Q: What does SevenNet-0 (machine-learned potential) give for LaHfNbO6 (P-31c, No. 163)?
A: The average volume per atom is 14.6 A^3/atom.

Q: What does r²SCAN give for Tl2ZnSiTe4 (I-42m, No. 121)?
A: The average volume per atom is 31.3 A^3/atom.

Task: estimate the HISS result for wurtzite BAs.
Answer: average volume per atom 13.4 A^3/atom
In the lab, BAs (F-43m) shows a volume of 13.63 Å³/atom (diffraction).

Q: What does PET-MAD-S 1.6 (machine-learned potential) give for GaAl2BN4 (I-4, No. 82) (-1% (001) biaxial strain)?
A: The average volume per atom is 9.2 A^3/atom.

Q: What does r²SCAN give for CuInSi2O6 (R32, No. 155)?
A: The average volume per atom is 8.8 A^3/atom.

Q: What does SevenNet-0 (machine-learned potential) give for CrGe2 (I4/mmm, No. 139)?
A: The average volume per atom is 14.5 A^3/atom.

Q: What does GGA-PBEsol give for MgCd4S2Se3 (R3m, No. 160) (uniaxial [0001] strain of -3%)?
A: The average volume per atom is 26.0 A^3/atom.

Task: estimate the PET-MAD-S 1.6 (machine-learned potential) result for W5Nb3 (P-4m2, No. 115).
Answer: average volume per atom 17.0 A^3/atom